Computed values

| formula | symmetry | case | theory | remark | result | lab value |
|---|---|---|---|---|---|---|
| ordered Si0.5Ge0.5 | P3m1, #156 | -1.5% [1-100] uniaxial strain | GFN1-xTB (tight binding) | without LO-TO splitting | ω_max(Γ) 388 cm-1 | Si0.5Ge0.5 (diamond-type random alloy, Fd-3m): highest zone-centre phonon 490 cm⁻¹ (film, 300 K, Raman scattering) |
| CdVLu | I4mm, #107 | - | r2SCAN | not the ground state | calculated VBM–CBM gap 0.0 eV | - |
| B27-TiB | - | sheared by +2.25% between the [100] and [001] axes | PBE | - | average nearest-neighbor distance 2.079 Å; distance from boron to the closest atom in its first coordination shell 1.810 Å; longest B bond length in the first coordination shell 1.812 Å | - |
| GeRuSe4 | Cmmm, #65 | under 0.5 GPa | PET-OMAD-S (machine-learned potential) | - | mean atomic volume 21 Å³ per atom | - |
| CsRbLiInCl6 | F-43m | - | PBEsol | doubtful | hole effective mass m_h* harmonically averaged over directions 1.307 m_e | - |
| MoPBr | P-6m2, #187 | - | LDA | without LO-TO splitting | ω_max(Γ) 354 cm-1 | - |
| FeS | P6_3/mmc, #194 | - | PBE | - | mean atomic volume 12 Å³ per atom | FeS (P-62c): volume 15.10 Å³/atom (diffraction) |
| SbB7N8 | Pmm2, #25 | at the lattice parameters of AlB7N8 | r2SCAN+rVV10 | - | DOS within ~0.4 eV of E_F 0.165 states/eV per atom | - |
| SrAg4SbBi | R3m | - | SevenNet-0 (machine-learned potential) | - | lowest optical phonon frequency at Γ (imaginary shown as negative) 33.84 cm-1 | - |
| ordered In0.4Ga0.4Al0.2Sb | C222_1, #20 | - | PBEsol | doubtful: it relaxed to a cell whose proportions differ from the given one's by over 8% | mean atomic volume 31 Å³ per atom | - |
| Cu2InGaO4 | P-3m1 | - | PBE0 | - | calculated VBM–CBM gap 2.5 eV | - |
| BeZnO2 | P3m1 | -1.5% biaxial strain in the (0001) plane | PBEsol | - | average high-frequency dielectric constant 3.957; n_avg (long-wavelength limit, mean over directions) 1.989; optical anisotropy Δn (n_e − n_o) 0.070 | - |
| ordered In0.5Ga0.5Sb | P3m1, #156 | under 3 GPa | PET-OMAD-S (machine-learned potential) | - | mean atomic volume 30 Å³ per atom | - |
| zincblende ZnSe | - | +1.2% biaxial strain parallel to (001) | PBEsol | without LO-TO splitting | ω_max(Γ) 206 cm-1 | unstrained ZnSe (zinc blende, F-43m): highest zone-centre phonon 205 cm⁻¹ (powder, 300 K, Raman scattering) |
| ordered AlP0.75As0.25 | I-42m, #121 | +1% biaxial strain parallel to (001) | LDA | - | hole effective mass m_h* harmonically averaged over directions 0.316 m_e; strain energy E_s 1.616 meV atom⁻¹; average in-plane stress (tensile positive) 1.247 GPa | - |
| Al2Zr2O7 | C2/m | at 12 GPa | rigid-ion Morse (force field) | - | mean atomic volume 11 Å³ per atom | - |
| Sb2Te3 | R-3m, #166 | - | PET-OMat-S+D3(BJ) (machine-learned potential) | - | C44 22.54 GPa | - |
| SnAgMgLi | F-43m, #216 | - | PET-MAD-S 1.6 (machine-learned potential) | - | ΔE_f -0.3 eV/atom | - |
| SnNbS4 | - | two-dimensional crystal | PBE | - | average nearest-neighbor distance 2.504 Å; thickness d from the bottommost to the topmost atom 2.886 Å; cell parameter a 3.556 Å; b lattice parameter 6.495 Å; average distance from the Nb site to its 6 nearest neighbors 2.492 Å | - |
| AgLiCl2 | Pmn2_1, #31 | - | PET-MAD-S 1.6+D3(BJ) (machine-learned potential) | - | ΔE_f -1.4 eV/atom | - |
| ordered Rb0.5K0.5DyS2 | C2/m, #12 | -2% biaxial strain parallel to (001) | SevenNet-0 (machine-learned potential) | - | mean atomic volume 26 Å³ per atom | - |
| Ni3PtCo3 | R3m, #160 | -2% [0001] uniaxial strain | PBEsol | - | DOS within ~0.2 eV of E_F 1.260 states/eV per atom; degree of spin polarisation around E_F -72.62 %; largest local magnetic moment (spin contribution) 1.681 μB; strain energy E_s 5.479 meV atom⁻¹; σ (uniaxial, tension positive) -7.641 GPa | - |
| ordered MnSe0.5Te0.5 | P-4m2, #115 | - | LAK | not the ground state | net spin moment 2.5 Bohr magnetons per atom | - |
| ordered CdS0.5Se0.5 | P3m1, #156 | -1.5% biaxial strain parallel to (0001) | PBEsol | - | strain energy E_s 3.623 meV atom⁻¹; average in-plane stress (tensile positive) -1.380 GPa | - |